Crystal, Symmetry, measured, Method, V/N [Å³/atom]
β-ruthenium tetraphosphide, -, volume = 15.44 Å³/atom (diffraction), PET-OMAD-S (machine-learned potential), 15.3
Ta4FeCo, I422, -, PBEsol, 15.1